Crystal & Symmetry & System & experimental value & Theory & Result \\
\hline
lanthanum iron oxide LaFeO$_{3}$ & Pm$\bar{3}$m, #221 & - & LaFeO3 (orthorhombic perovskite, Pnma): ordered moment 4.6 μB (for Fe) & revTPSS & density of states within about 0.2 eV of the Fermi level 0.482 states/eV per atom; spin polarisation near the Fermi level -64.13 %; largest spin moment on one atom 2.438 μB \\
pyrargyrite Ag$_{3}$S$_{3}$Sb & - & -1.6% biaxial strain in the (0001) plane & - & HSE06@PBE & calculated smallest direct gap 1.725 eV \\
AgB$_{2}$LiSi$_{2}$ & P$\bar{3}$m1, #164 & - & - & PET-OMat-S (machine-learned potential) & volume 13.7 Å³/atom \\
ScAlO3 & C2/m & +3% biaxial strain in the (001) plane & - & PET-OMat-S (machine-learned potential) & energy relative to the unstrained cell 19.94 meV/atom; mean in-plane stress, positive in tension 8.802 GPa \\
B2 CoFe & - & - & - & DFT-LDA & formation energy 0.01 eV/atom \\
GeSc$_{2}$Se$_{2}$Te$_{2}$ & R$\bar{3}$m, #166 & at 4 GPa & - & r²SCAN+rVV10 & density of states within about 0.2 eV of the Fermi level 0.640 states/eV per atom \\
Co-Cu-Al compound Co$_{4}$Cu$_{3}$Al$_{7}$ & P3m1, #156 & -0.8% uniaxial strain along [11-20] & - & DFT (PBE) & density of states within about 0.4 eV of the Fermi level 0.633 states/eV per atom; spin polarisation near the Fermi level -30.75 %; largest spin moment on one atom 1.187 μB; energy relative to the unstrained cell 0.363 meV/atom; uniaxial stress, positive in tension -1.123 GPa \\
Pd-Ag-Zn-Al compound PdAg$_{2}$ZnAl$_{4}$ & Amm2, #38 & - & - & DFT (PBE) & calculated band gap 0.00 eV \\